Calculated properties

crystal & space group & functional & result & measured \\
\hline
AuI$_{5}$Li$_{4}$ & R3m & r²SCAN+rVV10 & electron density of states mass 0.42 m_e; effective density of conduction states at 300 K 6.9e+18 per cm³; distance to the next conduction band 2.05 eV; hole mass 0.82 m_e; hole density of states mass 1.8 m_e; effective density of valence states at 300 K 6.3e+19 per cm³ & - \\
GeRh$_{3}$Sc$_{4}$ & Pmmm & DFT (r2SCAN) & unscreened plasma energy of free electrons 4.16 eV; least unscreened plasma energy over polarisations 3.75 eV; lowest plasmon 13.50 eV; plasmonic quality −ε1/ε2 at 633 nm 0.39; sunlight absorbed by an opaque piece 42 %; daylight through a 10 nm film 43 % & - \\
NaSbTe$_{2}$ & R$\bar{3}$m & DFT (r2SCAN) & r2SCAN gap without the coupling 1.00 eV & NaSbTe2 (alloy, Fm-3m): band gap 0.47 eV \\
CuMg$_{4}$Zn$_{2}$ & R$\bar{3}$m & DFT (r2SCAN) & interband ε2 (0.5 eV) 83; interband ε2 (0.75 eV) 49; interband ε2 (1 eV) 20; interband ε2 (1.25 eV) 19; interband ε2 (1.5 eV) 27; interband ε2 (2 eV) 28 & - \\
IrLa$_{2}$Ru$_{3}$ & R$\bar{3}$m & DFT (r2SCAN) & states at the Fermi level 0.96 per eV per atom & - \\
I$_{2}$SSeZr & P$\bar{1}$ & r²SCAN+SOC & valence spin splitting 0.00 meV; valence spin splitting coefficient α 0.00 eV Å; conduction spin splitting 0.00 meV; conduction spin splitting coefficient α 0.00 eV Å & - \\
S$_{2}$Sc$_{6}$SeTe$_{3}$ & C2/m & DFT (r2SCAN) & calculated band gap 0.0 eV & - \\
HgAsS2 & C2 & r²SCAN+rVV10 & hole mass (along b) 0.46 m_e; hole mass (at 6° from [10−1]) 0.55 m_e; hole mass (at 27° from the normal to the ab plane) 1.4 m_e & - \\
Au$_{6}$CrGa & Fmmm & DFT (r2SCAN) & mean Bader charge (Cr) 1.02 e; mean Bader charge (Au) -0.29 e; mean Bader charge (Ga) 0.70 e & - \\
LiUN2 & I41/amd & DFT (r2SCAN) & field gradient Vzz (Li) 0.24 ×10²¹ V/m²; field gradient's asymmetry (Li) 0.00; quadrupole coupling size (Li) 0.232 MHz; highest NQR line (Li) 0.116 MHz; field gradient Vzz (N) -1.83 ×10²¹ V/m²; field gradient's asymmetry (N) 0.64 & - \\
LiCmP$_{4}$O$_{12}$ & C2/c & DFT (r2SCAN) & formation energy -2.6 eV/atom & - \\
Ac$_{2}$CoO$_{6}$Tl & P4mm & r²SCAN+U & distance to the next valence band of its spin 0.60 eV & - \\